Q: What does DFT (PBEsol) give for B substituting for Si (site 2 of 2) in GeSi2N4 (Cc) (1 in 8)?
A: The unit-cell edge length a is 6.492 Å, the lattice parameter b is 9.247 Å, the c-axis lattice parameter is 5.630 Å, the average distance from the dopant site to its 4 nearest neighbors is 1.618 Å and the ΔV/V (per-atom volumes) is -2.461 %.

Q: What does PET-OMAD-S (machine-learned potential) give for SnSi3CGe3 (Cm)?
A: The bulk modulus is 89 GPa.

Q: What does WC give for TiHf2C2O (110) (I4/mmm, No. 139) (4.5 Å film) (remark: doubtful: it includes the strain energy of another functional's geometry)?
A: The E_surf is 1.80 J/m^2.

Q: What does MACE-MPA-0 (machine-learned potential) give for Na3Ba2SrP3 (Amm2)?
A: The volume per atom is 27.6 Å^3/atom.

In the lab, Li2O (Fm-3m) shows a formation enthalpy of -143.1 kcal/mol (298.15 K).
Q: What does MACE-MPA-0 (machine-learned potential) give for α-Li2O?
A: The E_f is -1.91 eV atom⁻¹.

Task: estimate the DFT (PBEsol) result for a (110) film of MnFePdSi (about 8 Å thick, with Cr for the outermost Fe).
Answer: work function Φ 4.60 eV

Q: What does DFT-LDA give for Al2ScYO6 (R3, No. 146)?
A: The G_VRH is 94.72 GPa, the aggregate Young's modulus Y (VRH) is 245.1 GPa, the elastic modulus C11 is 364.1 GPa, the elastic modulus C12 is 163.0 GPa, the elastic modulus C13 is 123.6 GPa and the elastic modulus C33 is 267.5 GPa.

Q: What does HSE06 hybrid DFT give for CaSrF4 (R-3m, No. 166)?
A: The computed E_g is 9.13 eV.

Task: estimate the DFT (PBE) result for YPtGa3 (I-4m2).
Answer: electronic DOS in a window of about ±0.4 eV centered on the Fermi energy 0.385 states/eV per atom

When BaN2 (C2/c) is measured, the volume is 18.39 Å³/atom (295 K, diffraction).
Task: estimate the PET-OMAD-S (machine-learned potential) result for BaN2 (C2/c, No. 15).
Answer: volume per atom 18.0 Å^3/atom

Task: estimate the DFT (PBEsol) result for a nanosheet of 1T-PtSSe (2 layers) (remark: doubtful).
Answer: E_vac − E_VBM 4.67 eV

Task: estimate the DFT (PBE) result for Sc2PBr3 (P4/mmm, No. 123).
Answer: unit-cell edge length a 5.375 Å and c-axis lattice parameter 5.315 Å

Q: What does r2SCAN meta-GGA give for a neutral Mo-on-Ta antisite in TaWMoN3 (R3) (24-atom cell)?
A: The electronic DOS in a window of about ±0.4 eV centered on the Fermi energy is 0.478 states/eV per atom.

Q: What does HSE06@PBE give for a P dopant on an O site (site 3 of 4) in ZnSiO3 (Imm2, No. 44) (1 in 30)?
A: The computed max. energy gap near E_F is 1.636 eV, the computed energy of the lowest unoccupied state relative to the highest occupied state is 1.636 eV, the total magnetization of the cell is 1 μB and the largest local spin magnetic moment μ_spin is 0.251 μB.

Q: What does r2SCAN meta-GGA give for B2NP (11-20) (R3m, No. 160) (10.1 Å film)?
A: The computed E_g is 0.21 eV.

Q: What does PBE+D3(BJ) give for BiSbTe3 (R3m, No. 160) (remark: doubtful: the gap is so narrow that the bands may be crossed or inverted)?
A: The computed E_g is 0.08 eV.